DFT results

compound  symmetry  system  expt.  method  remark  result
CoCuBi  F-43m  -  -  DFT-HSE06  doubtful: it includes the strain energy of another functional's geometry  formation energy from the elements 0.28 eV atom⁻¹
CuCd2InS4  Cm, No. 8  -  -  SCAN  -  theoretical smallest direct gap 0.186 eV
ZrMo2O8  C2/m  -  ZrMo2O8 (C2/c): volume = 13.00 Å³/atom (diffraction)  rev-vdW-DF2  -  volume per atom 15.1 Å3/atom
TlSb2  P6/mmm, No. 191  -  -  DFT-r2SCAN  -  volume per atom 29.0 Å3/atom
Hf2NbB6  P6/mmm, No. 191  -  -  DFT-HSE06  -  theoretical VBM–CBM gap 0.00 eV
Pt2NiAg3  C2/m, No. 12  -  -  EAM (force field)  without LO-TO splitting  highest Γ-point phonon frequency 209 cm⁻¹
RbFeF6  R-3m, No. 166  -  -  MS-B86bl  -  volume per atom 18.3 Å3/atom
Al2GeSe  I-42d, No. 122  -  -  SevenNet-0 (machine-learned potential)  -  formation energy from the elements -0.39 eV atom⁻¹
SrPdAuAsSb  P4/nmm, No. 129  -  -  r2SCAN+SOC  -  formation energy from the elements -0.71 eV atom⁻¹
carbonyl sulphide  R3m, No. 160  -  -  QSGW  -  theoretical VBM–CBM gap 9.38 eV
Mg4Sc5Ni  P4/mmm, No. 123  -  -  r2SCAN+rVV10  -  theoretical VBM–CBM gap 0.00 eV
Fe5Co2Pt2Ni  P4mm, No. 99  -  -  SevenNet-l3i5 (machine-learned potential)  -  G_VRH 47.97 GPa; aggregate Young's modulus Y (VRH) 121.7 GPa; C11 123.1 GPa; C12 39.37 GPa; C13 91.60 GPa; C33 170.8 GPa
ordered Hf0.25Zr0.75S0.75Se1.25  Cm, No. 8  [010], [100] shear strain component = +4.5%  -  HSE06+D3  -  theoretical VBM–CBM gap 1.09 eV
C6H5FN2S2  P21/c  -  -  rVV10  -  volume per atom 11.0 Å3/atom
Cu2CdSiS3Te  Cm, No. 8  -  -  DFT-r2SCAN  -  formation energy from the elements -0.51 eV atom⁻¹
strontium trisulfide  Aea2, No. 41  -  -  DFT-HSE06  -  volume per atom 25.4 Å3/atom